Task: estimate the GGA-PBEsol result for trigonal ordered Al<sub>0.5</sub>Ga<sub>0.5</sub>N (P3m1) (+1.2% uniaxial strain parallel to [0001]).
Answer: lattice constant a 3.139 Å, c-axis lattice parameter 5.157 Å, calculated density 4.706 g/cm3, mean nearest-neighbour distance 1.915 Å, shortest center-to-vertex distance in the N coordination polyhedron 1.907 Å and maximum distance from N to its first-shell neighbors 1.972 Å

Q: What does PBE+U give for Tl3V2CrO6 (C2/m)?
A: The formation energy per atom is -1.8 eV atom⁻¹.

Q: What does GGA-PBEsol give for monoclinic RuPN (P2<sub>1</sub>/c)?
A: The electronic DOS in a window of about ±0.4 eV centered on the Fermi energy is 0.300 states/eV per atom and the energy relative to the ordered Pmn21 structure is 102.8 meV/atom.

Task: estimate the GGA-PBEsol result for La4ZnPdN4 (Cmmm).
Answer: calculated band-gap energy 0.0 eV

Task: estimate the r2SCAN meta-GGA result for tetragonal Sn<sub>3</sub>C<sub>2</sub> (I-4m2) (remark: doubtful).
Answer: electronic DOS in a window of about ±0.2 eV centered on the Fermi energy 0.339 states/eV per atom

Task: estimate the r2SCAN+D3(BJ) result for orthorhombic V<sub>2</sub>S<sub>5</sub> (Pmmn).
Answer: energy at which optical absorption first reaches 10 per micrometre 0.992 eV, reflectance (589 nm) 34.47 %, optical constant n at 589 nm 3.535, k at 589 nm 1.006, optical constant n at 193 nm 0.949 and k at 193 nm 1.175

Task: estimate the GGA-PBEsol result for triclinic Cd<sub>2</sub>As<sub>2</sub>O<sub>7</sub> (P-1).
Answer: polycrystalline P-wave velocity 5.002 km/s, aggregate shear-wave velocity V<sub>S</sub> 2.402 km/s and θ<sub>D</sub> from elastic constants 334.9 K

Q: What does HSE06 hybrid DFT give for trigonal W<sub>4</sub>HfSi<sub>3</sub>C<sub>8</sub> (P3m1) (+3% biaxial strain in (0001), no Poisson relaxation)?
A: The electronic DOS in a window of about ±0.4 eV centered on the Fermi energy is 0.349 states/eV per atom.

Task: estimate the HSEsol result for Rb2RuF6 (P-3m1) (on the lattice of Cs2RuF6).
Answer: maximum site-projected spin moment 1.654 μB

Q: What does r2SCAN meta-GGA give for Cu2ZnGeS2Te2 (C2)?
A: The calculated band-gap energy is 0.4 eV.

Q: What does r2SCAN+SOC give for tetragonal Pt<sub>4</sub>Mo (I4/mmm) (remark: doubtful: it includes the strain energy of another functional's geometry)?
A: The formation energy per atom is -0.2 eV atom⁻¹.

Q: What does B1WC give for orthorhombic SO<sub>2</sub> (Aea2) (+0.8% uniaxial strain parallel to [100])?
A: The energy at which optical absorption first reaches 10 per micrometre is 5.203 eV, the reflectance (589 nm) is 6.218 %, the optical constant n at 589 nm is 1.664, the k at 589 nm is 0.000, the optical constant n at 193 nm is 2.239 and the k at 193 nm is 0.543.
Experiment gives SO2 (Aea2) a refractive index of 1.48 (film, at 670 nm, 85 K, two-angle laser interferometry).

Task: estimate the rSCAN result for CePt (Cmcm).
Answer: calculated band-gap energy 0.0 eV
Experimentally, CePt (Cmcm) has a band gap of 0 eV (CrB type, a metal, no gap).

Task: estimate the SevenNet-l3i5 (machine-learned potential) result for tetragonal Cd<sub>2</sub>TeSO<sub>8</sub> (P-4m2).
Answer: average volume per atom 28 A^3/atom

Task: estimate the SevenNet-l3i5 (machine-learned potential) result for tetragonal LiNa<sub>2</sub>SbTe<sub>4</sub> (I-4).
Answer: lowest zone-center optical phonon frequency (negative if imaginary) -30.01 cm-1

Q: What does GGA-PBEsol give for tetragonal SnPt<sub>4</sub>Sc<sub>5</sub> (P4/mmm)?
A: The formation energy per atom is -1.1 eV atom⁻¹.

Q: What does r2SCAN meta-GGA give for monoclinic MoZn<sub>2</sub>O<sub>4</sub> (C2/c) (-1.2% uniaxial strain parallel to [010])?
A: The maximum distance from Mo to its first-shell neighbors is 1.885 Å and the mean ε<sub>trans</sub> is 0.260 %.

Task: estimate the MGGAC result for monoclinic Se<sub>3</sub>Te<sub>2</sub> (Cc) (+3.6% equibiaxial strain in (001)).
Answer: effective mass of electrons 0.60 m_e

Q: What does DFT-LDA give for AsCl3 (R-3) (at 2 GPa) (remark: doubtful: it relaxed to a cell whose proportions differ from the given one's by over 8%; without LO-TO splitting)?
A: The ω<sub>max</sub>(Γ) is 316 cm-1.

Task: estimate the r2SCAN meta-GGA result for monoclinic VO<sub>2</sub> (P2<sub>1</sub>/c).
Answer: magnetic moment per atom 0.3 μ_B/atom

Q: What does HSE06 hybrid DFT give for K2PbMnV2O8 (P-3m1) (on the lattice of K2BaMnV2O8)?
A: The maximum site-projected spin moment is 4.584 μB.

Task: estimate the GGA-PBEsol result for tetragonal Ir<sub>8</sub>Si (I4/mmm) (in the unit cell of Ni<sub>8</sub>Si).
Answer: electronic DOS in a window of about ±0.2 eV centered on the Fermi energy 0.727 states/eV per atom, VRH shear modulus G 425.4 GPa, modulus of elasticity (Hill average) 1145 GPa, second-order elastic constant C<sub>11</sub> 1967 GPa, second-order elastic constant C<sub>12</sub> 712.5 GPa and second-order elastic constant C<sub>13</sub> 1039 GPa

Q: What does MACE-MPA-0 (machine-learned potential) give for monoclinic InCuCoSb (P2/m)?
A: The average volume per atom is 18 A^3/atom.

Task: estimate the r2SCAN meta-GGA result for orthorhombic NiRu<sub>3</sub> (Pmm2) (+0.75% equibiaxial strain in (001)).
Answer: electronic DOS in a window of about ±0.2 eV centered on the Fermi energy 0.982 states/eV per atom, avg. Fermi velocity v<sub>F</sub> 3.679 10⁵ m/s, strain-induced change in total energy 2.315 meV/atom and half-trace of the in-plane stress tensor (compression negative) 4.229 GPa

Task: estimate the GGA-PBEsol result for cubic CaSiO3 perovskite (Pm-3m) (at 6 GPa).
Answer: effective mass of electrons 0.40 m_e

Q: What does GAM give for monoclinic InCuSe<sub>2</sub> (C2/m) (remark: doubtful: it includes the strain energy of another functional's geometry)?
A: The energy relative to the ordered R-3m structure is -24.30 meV/atom.

Q: What does GGA-PBEsol give for cubic Ni<sub>3</sub>Ru<sub>5</sub> (Im-3m)?
A: The electronic DOS in a window of about ±0.2 eV centered on the Fermi energy is 1.320 states/eV per atom, the spin polarization P close to the Fermi level is 20.60 % and the maximum site-projected spin moment is 0.446 μB.

Task: estimate the PET-OMat-S (machine-learned potential) result for Co3Ni3Pt2 (Pmmm).
Answer: formation energy per atom -0.1 eV atom⁻¹

Q: What does MVS give for tetragonal ZnIr<sub>2</sub>Fe (P4/mmm) (+3% biaxial strain in (001), no Poisson relaxation)?
A: The electronic DOS in a window of about ±0.4 eV centered on the Fermi energy is 0.672 states/eV per atom, the spin polarization P close to the Fermi level is -5.39 % and the maximum site-projected spin moment is 3.270 μB.

Q: What does r2SCAN meta-GGA give for trigonal Co<sub>8</sub>MoNb<sub>2</sub>Ta (P3m1) (at 5 gigapascals)?
A: The electronic DOS in a window of about ±0.4 eV centered on the Fermi energy is 1.134 states/eV per atom, the spin polarization P close to the Fermi level is -24.50 % and the maximum site-projected spin moment is 1.722 μB.

Task: estimate the PET-OMat-S (machine-learned potential) result for monoclinic AlMo<sub>4</sub>Ti (C2/m) (-0.75% uniaxial strain parallel to [001]).
Answer: strain-induced change in total energy 0.654 meV/atom and stress along the uniaxial loading direction (positive for tension) -1.780 GPa

Q: What does r2SCAN meta-GGA give for tetragonal MgB<sub>2</sub>O<sub>4</sub> (I4/m)?
A: The calculated band-gap energy is 5.6 eV.